Calculated properties

- trigonal TiMn₂Co₄Sb₃ [P3m1]: r²SCAN bulk elastic modulus 150 GPa
- orthorhombic MgGeP₂ [Pna2₁], Li_Mg defect: the study of a defect (r2SCAN, against HSE06's band edges) defect formation enthalpy at mid-gap EF under the growth conditions most favourable to the defect 0.70 eV
- orthorhombic Co₁₆Al₁₄SiB [Cmmm]: r²SCAN ρ_calc 6.38 g/cm3, energy above the convex hull of competing phases 51 meV per atom, cohesive energy (E_coh) 4.75 eV atom⁻¹, density of states at the Fermi level 0.26 per eV per atom
- monoclinic YSb₃Se₆ [P2₁/m]: r2SCAN+rVV10 ρ_calc 5.54 g/cm3, energy above the convex hull of competing phases 12 meV per atom, cohesive energy (E_coh) 3.63 eV atom⁻¹
- (102̄) monoclinic CdBe₄Te₅ surface [P2₁]: r2SCAN+rVV10 surface energy σ 0.48 J/m²
- Hg5TeS4 [I-4]: r2SCAN+rVV10 shear modulus of elasticity 13 GPa, modulus of elasticity 36 GPa
- monoclinic CrNb₅AsTe₇ [Pm]: r²SCAN ΔHf -0.54 eV atom⁻¹
- tetragonal ordered Ge₀.₁Si₀.₉ [I4̄]: HSE06 ΔHf 0.01 eV atom⁻¹
- cubic CaO₂ [Pa3̄]: HSE06 calculated VBM–CBM gap 5.74 eV
- PbSb2(PO4)2(P2O7)2 [R-3]: r2SCAN+rVV10 net magnetic moment μ 0.00 μ_B/atom
- orthorhombic Pt₂SnSb [Pmmn]: r²SCAN ΔHf -0.52 eV atom⁻¹
- orthorhombic K₂GeO₃ [Cmc2₁]: HSE06 calculated VBM–CBM gap 4.88 eV
- BeSiO3 [Cc]: HSE06 calculated VBM–CBM gap 7.50 eV
- monoclinic Tm₅GaTe₄ [C2/m]: r²SCAN ρ_calc 8.60 g/cm3, energy above the convex hull of competing phases 3 meV per atom, density of states at the Fermi level 0.32 per eV per atom
- β-Ag2Te [P21/c]: r²SCAN bulk elastic modulus 57 GPa [lab value: bulk modulus 66.48 GPa (monoclinic beta-Ag2Te, powder, 300 K, high-pressure XRD)]
- monoclinic LiSiSe₂ [P2/c]: HSE06 calculated VBM–CBM gap 2.62 eV
- tetragonal Ta₄Ni₁₇Te₄ [P4mm]: r²SCAN ρ_calc 10.28 g/cm3, energy above the convex hull of competing phases 13 meV per atom, cohesive energy (E_coh) 5.07 eV atom⁻¹, density of states at the Fermi level 0.45 per eV per atom
- CsHfSbTe [R3m]: r2SCAN+rVV10 cell volume per atom 34.4 Å^3/atom
- (101) orthorhombic GaAl₂BO₆ surface [Pnma]: r²SCAN IP 7.22 eV
- (101) orthorhombic Pt₁₁Ge₆ surface [C222]: r²SCAN surface energy σ 1.13 J/m²
- Zn2InNbN4 [Pm], La on Zn's site: the study of a defect in HSE06 (with r2SCAN+rVV10's lattice and size correction) HSE06 defect acceptor level above the VBM 1.62 eV, HSE06 depth of the defect's deepest level from the nearer band edge 0.56 eV, La donor level below the conduction band minimum (HSE06) 0.56 eV
- Sr5AuBi3 [P63/mcm]: r2SCAN+rVV10 ΔHf -1.09 eV atom⁻¹
- KNaTa2O6 [R3]: r²SCAN cell volume per atom 12.5 Å^3/atom
- monoclinic Ni₁₈SiSb₁₇ [Cm]: r²SCAN cell volume per atom 17.1 Å^3/atom
- Li2SbF5 [Cm]: r²SCAN ΔHf -2.81 eV atom⁻¹
- tetragonal SnTe [I4/m]: HSE06 calculated direct gap Eg^dir 1.09 eV [lab value: SnTe (rock salt, Fm-3m): band gap 0.18 eV]
- purple plague (AuAl₂) [Fm3̄m]: revTPSS cell volume per atom 18.1 Å^3/atom [lab value: volume 18.00 Å³/atom (diffraction)]
- orthorhombic Pt₂AuAl [Pmma]: r²SCAN ρ_calc 16.61 g/cm3, energy above the convex hull of competing phases 29 meV per atom, cohesive energy (E_coh) 5.24 eV atom⁻¹, density of states at the Fermi level 0.24 per eV per atom
- SrCa5Cd2O8 [Cmmm]: r²SCAN ΔHf -2.69 eV atom⁻¹
- LiAsO3 [R3c], ion: O, by: vacancy, directions: 1: HSE06 (on a learned potential's structures, which DFT didn't relax again where its forces were small, with any size correction from that potential's own relaxations, and in HSE06's lattice) O vacancy migration barrier along the lowest-energy path (HSE06) 0.50 eV
- triclinic Mg₁₈GeSe₆S₁₃ [P1]: r2SCAN+rVV10 ρ_calc 3.31 g/cm3, energy above the convex hull of competing phases 27 meV per atom, cohesive energy (E_coh) 3.98 eV atom⁻¹
- tetragonal RuBe₈Ge₇P₁₆ [P4̄]: r2SCANh calculated band gap with SOC 1.11 eV, ρ_calc 3.53 g/cm3, energy above the convex hull of competing phases 60 meV per atom